DFT (PBE) run on LaRh2As2(100) slab (space group P4/nmm, tetragonal) finished: work function = 3.93 eV
RPBE run on ThRuP(112) slab (space group I4_1md, tetragonal) finished: adsorption energy of N by RPBE = -0.44 eV
r2SCAN+rVV10 run on Na2SiS3 (space group Cmc2_1, orthorhombic) finished: density = 2.01 g/cm³, energy above competing phases = 38 meV/atom, cohesive energy = 3.87 eV/atom
HSE06, with the vacuum from r2SCAN+rVV10 run on Li2TiF6(10-10) slab (space group P-31m, trigonal), against: InP finished: ionisation energy by HSE06 = 10.14 eV, electron affinity by HSE06 = 3.26 eV
PBE perturbation theory with r2SCAN-D4 force constants run on Mg-ZIF (2-CN, 4-H, 5-H) finished: static permittivity = 2.61
a hybrid's calculation of manganese's light (HSE06 ΔSCF on r2SCAN+U's structure, scaled to measurement) run on CsKZrO3 (space group C2/m, monoclinic) finished: energy of Mn⁴⁺'s ²E line = 1.98 eV
optB86b-vdW run on ordered NbSe0.5S1.5 (space group Pm, monoclinic) finished: exfoliation energy = 26.9 meV/Å²
HSE06 hybrid DFT run on PbCdTeO6 (space group P-31c, trigonal) finished: computed least direct gap = 2.31 eV
PBEsol run on Si: the Si(001) surface with 1 C, 2 F and 1 H added, and 1 Si removed, structure 63ebfa finished: energy from the start = -7.12 eV
r2SCAN+rVV10 run on LaSnI (space group I4/mmm, tetragonal) finished: density = 6.62 g/cm³, energy above competing phases = -23 meV/atom, cohesive energy = 4.35 eV/atom, states at Fermi level = 0.12 per eV per atom
r2SCAN meta-GGA run on CsRb3Zn2O4 (space group Cm, monoclinic) finished: formation energy = -1.41 eV per atom
r2SCAN meta-GGA run on LaIrZn (space group Pnma, orthorhombic) finished: volume = 20.7 Å³ per atom
r2SCAN meta-GGA run on Lu3AcIr4 (space group P4/mmm, tetragonal) finished: magnetic moment = 0.00 μB per atom
r2SCAN meta-GGA run on Ba2Pa6OsIr (space group Fm-3m, cubic) finished: magnetic moment = 0.00 μB per atom
DFT (PBE) run on Th3Si (space group Pm-3m, cubic) finished: formation energy = -0.17 eV per atom
r2SCAN meta-GGA run on Lu2Co2I (space group P-6m2, hexagonal) finished: volume = 22.4 Å³ per atom